crystal  symmetry  system  lab value  theory  remark  result
Na4ClF3  Pm-3m  -  -  PBEsol  -  mean atomic volume 15.4 Å³ per atom
TaB  Cmcm  (001) surface, 9.4 Å film  bulk TaB (Cmcm): band gap = 0 eV (a metal, no gap)  PBEsol  -  computed Eg 0.00 eV
ordered Hf0.5Ti0.5Si2  #22  -  -  PBE  -  mean atomic volume 15.3 Å³ per atom
ordered Hf0.75Ti0.25N  #221  Zr(Ti), 1/4 substitution  -  MACE-MPA-0 (machine-learned potential)  -  substitutional energy -0.01 eV
(111) elemental silver surface  -  thickness t = 12.0 Å  work function = 4.48 eV (fcc, (111) face, secondary electron cutoff)  AM05  -  E_vac − EF 4.42 eV
In2GaAl3Sb2As4  #8  -  -  HSE06@PBE  -  computed Eg 1.17 eV
(110) Li2LuIn surface  #225  thickness t = 4.8 Å  -  PBE  -  specific surface energy 0.74 J m⁻²
ordered W0.5Mo0.5Te2  #12  -  -  HSE06@PBE  -  computed Eg 1.16 eV
Mg3Zn3TeSe5  #157  -  -  PBEsol  -  polycrystalline longitudinal sound velocity 4.208 km s⁻¹; S-wave velocity of the polycrystalline material 2.043 km s⁻¹; Debye temperature from elastic wave velocities 233.1 K
(11-20) wurtzite indium(III) phosphide surface  -  thickness t = 4.1 Å  InP (F-43m): ionisation energy = 5.7 eV (photoemission threshold)  HSE06@PBE  -  valence band maximum below the vacuum level 6.02 eV
(100) rubidium trisulfide surface  #36  thickness t = 11.0 Å  -  PBE+D3(BJ)  doubtful: it includes the strain energy of another functional's geometry  specific surface energy 0.35 J m⁻²
(001) alpha-tungsten disilicide surface  -  thickness t = 3.9 Å  -  PBE  -  average nearest-neighbor distance ⟨dNN⟩ 2.534 angstrom; extent of the slab's atomic coordinates along the surface normal 2.499 angstrom; minimum interatomic distance 2.499 angstrom
ordered PtGe0.5Si0.5  #99  Si(Ge)^{×}, vs. pure elements, 32 atoms/cell  -  RPBE  doubtful: it includes the strain energy of another functional's geometry  formation enthalpy -0.74 eV
AlSb  F-43m  -  band gap = 1.6 eV (zincblende, 0 K)  GW (G₀W₀@PBEsol)  -  computed Eg 1.60 eV
ordered In0.25Ga0.75Te  #156  Sn(In), 1/4 substitution  -  PBE+D3(BJ)  -  density of states within about 0.4 eV of the Fermi energy 0.109 states/eV per atom
(111) cuprite copper(I) oxide surface  -  thickness t = 9.8 Å  ionisation energy = 5.78 eV ((111) face, 90 K, 6 eV laser photoemission)  vdW-DF2  -  valence band maximum below the vacuum level 5.29 eV
ordered Ba0.75Sr0.25MoO4  #1  F(O) (site 16 of 16), 1/32 substitution  -  r²SCAN  doubtful  maximum spin magnetic moment on a single atom 0.405 μB
(11-20) ferroelectric lithium tantalate surface  -  thickness t = 7.7 Å  -  PBE  doubtful: it includes the strain energy of another functional's geometry  specific surface energy 1.33 J m⁻²
rhombohedral germanium monotelluride  -  Ge(Te)^{×}, biaxially strained by +1% in the (0001) plane, supercell of 32 atoms, tellurium-rich  -  RPBE  doubtful: it relaxed to a cell whose proportions differ from the given one's by over 8%  formation enthalpy 1.59 eV
MoSiC2  #156  Vac(Mo)^{×} (site 1 of 2), supercell of 32 atoms  -  PBE  doubtful: the cell isn't fully relaxed  density of states within about 0.4 eV of the Fermi energy 0.445 states/eV per atom
zirconium  -  slab cut parallel to the (0001) plane, ~8 Å thick  -  PBE  -  E_vac − EF 3.42 eV
(001) zinc tin antimonide surface  #115  thickness t = 18.8 Å  -  PBE+D3(BJ)  -  density of states within about 0.2 eV of the Fermi energy 0.276 states/eV per atom
ordered Cd0.2Zn0.8S0.2Se0.8  #44  -  -  PBE+D3  doubtful: it includes the strain energy of another functional's geometry  E_form -0.64 eV per atom
(10-10) vanadium aluminum carbide MAX phase surface  -  thickness t = 10.1 Å  -  LDA  -  density of states within about 0.2 eV of the Fermi energy 0.821 states/eV per atom